HSE gives a neutral missing Sb atom (v_Sb) in cubic AlSb (32-atom host supercell) a largest spin moment on one atom of 0.046 μB.

PBE+D3(BJ) gives a sheet of NdLaTe6 in Amm2 (2 layers) a largest spin moment on one atom of 3.162 μB.

r²SCAN predicts that a Mn dopant on a Li site (Mn_Li) (site 1 of 2) in beta-Li3PO4 (16.7% Mn substitution) (remark: doubtful: the cells may differ in a second way, such as a distortion that only some of them made, so their differences needn't come from the stated change) has a largest spin moment on one atom of 4.048 μB.

r²SCAN gives a neutral missing As atom (v_As) (site 3 of 6) in In5AlAs6 in P3m1, No. 156 (36-atom host supercell) a largest spin moment on one atom of 0.074 μB.

PBE0 predicts that a neutral missing Ge atom (v_Ge) (site 2 of 6) in Ge6Si in C2/m, No. 12 (42-atom host supercell) has a largest spin moment on one atom of 0.112 μB.

GGA-PBE predicts that a Nb dopant on a Mo site (Nb_Mo) in a sheet of ZrMo2O8 (16.7% Nb substitution) (remark: doubtful: the cells may differ in a second way, such as a distortion that only some of them made, so their differences needn't come from the stated change) has a largest spin moment on one atom of 0.470 μB.

PBE+U predicts that MnCoF4 in Cmm2, No. 35 has a largest spin moment on one atom of 4.703 μB.

PBEsol+U predicts that NiO in R-3m has a largest spin moment on one atom of 1.629 μB. In experiments on NiO (R-3m), the ordered moment is 2 μB (rhombohedral, for Ni, neutron diffraction).

GGA-PBE predicts that VAlO3 in R3c, No. 161 has a largest spin moment on one atom of 1.865 μB.

DFT-LDA predicts that a Mn dopant on a Si site (Mn_Si) in Ge3Si in C2/m, No. 12 (1 out of 12) has a largest spin moment on one atom of 2.651 μB.

GGA-PBEsol gives a (110) film of EuO (about 9 Å thick) a largest spin moment on one atom of 6.590 μB.

DFT-LDA gives MnZnS2 (11-20) in P3m1, No. 156 (5.8 Å slab) (remark: not the ground state) a largest spin moment on one atom of 4.742 μB.

GGA-PBEsol predicts that NbV2MoO6 in R3, No. 146 (remark: doubtful: the moment doesn't fit the electron count, so bands are partly filled on this k-mesh) has a largest spin moment on one atom of 1.592 μB.

DFT-LDA gives Rb3Cr2Cl9 in P63/mmc, No. 194 a largest spin moment on one atom of 3.046 μB.

DFT-LDA gives Hf2TiVO8 in C222, No. 21 a largest spin moment on one atom of 0.843 μB.

GGA-PBEsol predicts that a Se dopant on a Br site (Se_Br) in Cs3Rb3Cl3IBr2 in Cmm2, No. 35 (1 out of 6) (remark: doubtful) has a largest spin moment on one atom of 0.678 μB.

PW91 gives VSnO4 (100) in Cmmm, No. 65 (9.7 Å slab) a largest spin moment on one atom of 1.102 μB.

GGA-PBEsol gives CeFeSi (100) in P4/nmm, No. 129 (4.0 Å slab) a largest spin moment on one atom of 0.000 μB.

r²SCAN gives N substituting for O (4-fold site) in M'-YTaO4 in P2/c (12.5% N) (remark: doubtful) a largest spin moment on one atom of 0.490 μB.

GGA-PBEsol gives a neutral Ge vacancy in alpha-quartz GeO2 in P3121 (27-atom cell) (remark: doubtful) a largest spin moment on one atom of 0.833 μB.

PBE+U predicts that a neutral Ba vacancy in cubic BaTiO3 in Pm-3m (35-atom cell) has a largest spin moment on one atom of 0.114 μB.

GGA-PBE gives elpasolite Rb2NaCoF6 (110) (6.1 Å slab) a largest spin moment on one atom of 3.093 μB.

GGA-PBE predicts that Hf3Fe3Pb2Ge in P-6, No. 174 has a largest spin moment on one atom of 1.718 μB.

PBE+U gives CuCrS2 in R3m, No. 160 a largest spin moment on one atom of 3.157 μB. Experimentally, it has an ordered moment of 2.37 μB (for Cr, by neutron diffraction).